compound & symmetry & system & measured & functional & result \\
\hline
C4H9N7 & P21/m & - & volume = 9.42 Å³/atom (273 K, diffraction) & r2SCAN+rVV10 & cell volume per atom 9 Å³ per atom \\
CrMoTa$_{4}$ & P4/mmm & - & - & r2SCAN & mean Bader atomic volume of tantalum 17.0 Å3; mean Bader atomic volume of molybdenum 17.5 Å3; mean Bader atomic volume of chromium 13.7 Å3 \\
HfP$_{2}$Ti & P-3m1 & - & - & r2SCAN & real relative permittivity (n² − k²) at 633 nm -2.9; imaginary dielectric function ε$_{2}$(633 nm) 18 \\
F$_{3}$K$_{2}$MoNaO$_{3}$ & P4$_{2}$nm & - & - & r2SCAN & cell volume per atom 15 Å³ per atom \\
Cd$_{2}$LaNaO$_{4}$ & I4/mmm & - & - & r2SCAN & average electron effective mass 0.21 m₀ \\
Ti$_{2}$VZn & P4/mmm & - & - & r2SCAN & Ti 3d orbital occupancy per atom 3.1; barycentre of the filled part of the Ti 3d band referenced to the Fermi energy -1.41 eV; V 3d orbital occupancy per atom 3.9; barycentre of the filled part of the V 3d band referenced to the Fermi energy -1.72 eV; Zn 3d orbital occupancy per atom 9.9; barycentre of the filled part of the Zn 3d band referenced to the Fermi energy -7.15 eV \\
LaPdAuSn & P-3m1 & 119Sn Mössbauer spectrum & - & r2SCAN & ⟨δ⟩ relative to CaSnO$_{3}$ or SnO$_{2}$ 1.81 mm/s \\
LaCrO4(OH) & P21/c & - & - & r2SCAN & average electron effective mass 3.70 m₀ \\
C$_{12}$H$_{15}$NO$_{4}$ & P-1 & - & - & r2SCAN+rVV10 & shear modulus μ 5.1 GPa; modulus of elasticity 13.3 GPa; Poisson coefficient 0.30; D$_{calc}$ 1.46 g cm⁻³; hydrostatic bulk modulus 10.7 GPa; universal anisotropy index A^U 3.8 \\
Bi$_{2}$S$_{4}$Sr & R-3m & - & - & r2SCAN with spin–orbit coupling & SOC-induced valence-band spin splitting 0.00 meV; valence-band spin-splitting strength α$_{v}$ 0.00 eV Å; conduction-band spin splitting 0.00 meV; CB spin-splitting coefficient α 0.00 eV Å \\
Br$_{6}$LiLuRb$_{2}$ & Fm-3m & - & - & r2SCAN+rVV10 & minimum Li–Br interatomic distance 2.67 angstrom; minimum Lu–Br interatomic distance 2.71 angstrom; minimum Rb–Br interatomic distance 3.81 angstrom \\
B$_{6}$Ba$_{7}$InO$_{18}$ & R-3 & - & - & r2SCAN & E$_{f}$ -2.9 eV per atom \\
BiO$_{8}$Pt$_{3}$ & P6$_{3}$mc & - & - & r2SCAN & real relative permittivity (n² − k²) at 633 nm 6.1; imaginary dielectric function ε$_{2}$(633 nm) 1.2 \\
Cu$_{2}$Si$_{4}$Zr$_{3}$ & C2/m & - & - & r2SCAN & Zr 4d orbital occupancy per atom 3.3; barycentre of the filled part of the Zr 4d band referenced to the Fermi energy -2.74 eV; Cu 3d orbital occupancy per atom 9.7; barycentre of the filled part of the Cu 3d band referenced to the Fermi energy -4.47 eV; Si 3p orbital occupancy per atom 3.0; barycentre of the filled part of the Si 3p band referenced to the Fermi energy -4.19 eV \\
Ti6NbIn5 & Cmmm & - & - & r2SCAN & electric field gradient (EFG) V$_{zz}$ at niobium nuclei 4.26 ×10²¹ V/m²; asymmetry parameter of the electric field gradient at Nb 0.05; size of the Nb NMR quadrupolar coupling C$_{Q}$ 33.0 MHz; Nb NQR frequency ν$_{NQR}$ (highest line) 5.49 MHz \\
AgMnZr$_{6}$ & I4/mmm & - & - & r2SCAN & shear modulus μ 35.4 GPa; modulus of elasticity 94.3 GPa; Poisson coefficient 0.33; D$_{calc}$ 6.94 g cm⁻³; hydrostatic bulk modulus 93.4 GPa; universal anisotropy index A^U 1.3 \\
La$_{2}$PdSn$_{3}$ & Cm & - & - & r2SCAN & real relative permittivity (n² − k²) at 633 nm -1.9; imaginary dielectric function ε$_{2}$(633 nm) 22 \\
Ni$_{10}$SrZr & Pmmm & - & - & r2SCAN & plasma frequency 3.67 eV; v$_{F}$,rms 3.01 ×10⁵ m/s; product of resistivity and mean free path 12.7 ×10⁻¹⁶ Ω m²; minimum unscreened plasma frequency 3.11 eV; largest principal value of ω$_{p}$ 4.17 eV; ρ × λ (best axis) 9.88 ×10⁻¹⁶ Ω m² \\
ScMgAgAu & F-43m & 197Au Mössbauer spectrum & - & r2SCAN & quadrupole splitting ΔE$_{Q}$ of Au 0.00 mm/s \\
IrNiTe$_{6}$ & R-3 & - & - & r2SCAN & real relative permittivity (n² − k²) at 633 nm -9.2; imaginary dielectric function ε$_{2}$(633 nm) 26 \\
Ag$_{2}$O$_{5}$Sr$_{3}$ & Immm & - & - & r2SCAN & incompressibility 100 GPa \\
La5Sn2Sb2 & Cmce & - & - & r2SCAN+rVV10 & La 5d partial density of states at the Fermi level per eV per La atom 1.07; La 4f partial density of states at the Fermi level per eV per La atom 0.074; Sn 5s partial density of states at the Fermi level per eV per Sn atom 0.008; Sn 5p partial density of states at the Fermi level per eV per Sn atom 0.12; Sb 5s partial density of states at the Fermi level per eV per Sb atom 0.009; Sb 5p partial density of states at the Fermi level per eV per Sb atom 0.076 \\
titanium pyrophosphate (TiP$_{2}$O$_{7}$) & C2/c & - & - & r2SCAN & E(VB) − E(VB−1) 0.00 eV \\
germanium dioxide (GeO$_{2}$) & C2/m & - & - & r2SCAN & electron effective mass m$_{e}$* along the b direction 0.26 m₀; electron effective mass m$_{e}$* at 7° to [10−1] 0.31 m₀; effective electron mass at 24° to the ab-plane normal 0.35 m₀ \\
CaF$_{5}$Ti & C2/c & - & - & r2SCAN+U & shear modulus μ 30.8 GPa; modulus of elasticity 81.7 GPa; Poisson coefficient 0.32; D$_{calc}$ 2.90 g cm⁻³; hydrostatic bulk modulus 77.3 GPa; universal anisotropy index A^U 5.1 \\
Pd(IO3)2 & Pbca & - & - & r2SCAN+rVV10 shifted to the HSE06 gap & direct optical absorption onset E$_{onset}$ at 1 μm⁻¹ 3.06 eV; calculated absorption onset relative to the band gap 0.21 eV; direct optical absorption onset E$_{onset}$ at 10 μm⁻¹ 3.75 eV; direct-transition absorption coefficient α(589 nm) 0.00 per μm; ideal solar cell efficiency for a 0.5 μm thick absorber with direct absorption only 3.7 % \\
hydrochlorothiazide form I (C$_{7}$H$_{8}$ClN$_{3}$O$_{4}$S$_{2}$) & - & - & - & r2SCAN+rVV10 shifted to the HSE06 gap & direct optical absorption onset E$_{onset}$ at 1 μm⁻¹ 4.29 eV; calculated absorption onset relative to the band gap 0.02 eV; direct optical absorption onset E$_{onset}$ at 10 μm⁻¹ 4.30 eV; direct-transition absorption coefficient α(589 nm) 0.00 per μm; ideal solar cell efficiency for a 0.5 μm thick absorber with direct absorption only 0.0 % \\
Ni$_{2}$Y$_{6}$Zn & Immm & - & - & r2SCAN & optical reflectivity R at 450 nm 52 %; optical reflectivity R at 550 nm 54 %; optical reflectivity R at 633 nm 57 %; optical reflectivity R at 650 nm 57 % \\
Al$_{2}$FeIr$_{2}$MgTi$_{2}$ & P-4m2 & - & - & r2SCAN & Al 3p orbital occupancy per atom 2.7; barycentre of the filled part of the Al 3p band referenced to the Fermi energy -3.52 eV \\
AlBa$_{2}$ScSe$_{5}$ & Cmc2$_{1}$ & - & - & r2SCAN+rVV10 & slope of E$_{g}$ versus pressure -65.5 meV/GPa; calculated band gap volume deformation potential 2.77 eV; calculated slope of the minimum direct gap vs. ln(V/V$_{0}$) 2.20 eV; hydrostatic bulk modulus 42.2 GPa \\
BaNp2F11 & Ima2 & - & - & r2SCAN+U & E$_{f}$ -3.8 eV per atom \\
K3Ca2WO6 & C2/m & - & - & HSE06 & largest unsigned sphere-projected magnetic moment among tungsten sites 0.43 Bohr magnetons \\